Formula, Space group, System, Functional, Remark, Result, experiment
In4NPAs2, #111, under an applied pressure of 1 GPa, GGA-PBEsol, -, unit-cell edge length a 5.717 Å; lattice parameter c 5.740 Å; density ρ 5.789 g/cm3; mean distance to the closest neighbouring atom 2.359 Å; shortest P nearest-neighbour distance 2.537 Å; longest P bond length in the first coordination shell 2.537 Å, -
BaZrIn6, P4/mmm, +2% uniaxial strain along [001], DFT-LDA, -, electronic DOS in a window of about ±0.2 eV centered on the Fermi energy 0.473 states/eV per atom, -
CdZn3O4, #38, +4.5% equibiaxial strain in (001), GW (G0W0@PBE), -, calculated Eg^dir 0.773 eV, "CdZn3O4 (alloy, P63mc): band gap 2.46 eV (film, near-band-edge luminescence)"
1T-TiSSe, #156, -, rev-vdW-DF2, -, density ρ 4.358 g/cm3; mean distance to the closest neighbouring atom 2.460 Å; unit-cell edge length a 3.450 Å; lattice parameter c 5.874 Å; ⟨d⟩ from the Ti site to its 6 NNs 2.487 Å, -
WMoTe4, -, two-dimensional structure, r²SCAN, -, electron affinity 3.84 eV, -
InGaAs2, #186, under an applied pressure of 2 GPa, GGA-PBEsol, -, electronic DOS in a window of about ±0.2 eV centered on the Fermi energy 0.279 states/eV per atom, -
Mo5W3, #229, -, GGA-PBE, -, formation energy from the elements 0.00 eV atom⁻¹, -
WS2, -, "two-dimensional structure, biaxial strain ε∥ = +2%", HSE06@PBE, -, calculated Eg^dir 2.050 eV, -
ZrO2, P42/nmc, -0.75% uniaxial strain along [110], GGA-PBEsol, -, volume per atom 11.0 Å³ per atom, unstrained ZrO2 (P42/nmc): volume 11.13 Å³/atom (diffraction)
K3InCl6, Fm-3m, at 1.5 GPa, LAK, doubtful, direction-averaged hole mass mh (harmonic mean) 1.939 m0, -
LaAgSb2, P4/nmm, -, r²SCAN, -, electronic DOS in a window of about ±0.2 eV centered on the Fermi energy 0.236 states/eV per atom, -
InGa2Al5N8, P-42m, -, PET-OMat-S (machine-learned potential), -, minimum optical phonon frequency ω_min at the Γ point (imaginary modes negative) 138.9 1/cm, -
ScTaO4, #65, -2.4% equibiaxial strain in (001), PBE0, -, calculated Eg 4.89 eV, -
Sc5InN6, #12, -, r²SCAN, doubtful: it includes the strain energy of another functional's geometry, formation energy from the elements -1.81 eV atom⁻¹, -
Y3AlO6, #8, -, MACE-MPA-0 (machine-learned potential), -, minimum optical phonon frequency ω_min at the Γ point (imaginary modes negative) 63.36 1/cm, -
Pb3Zr2HfO9, #38, -, PBE+U, doubtful, direction-averaged hole mass mh (harmonic mean) 0.601 m0, -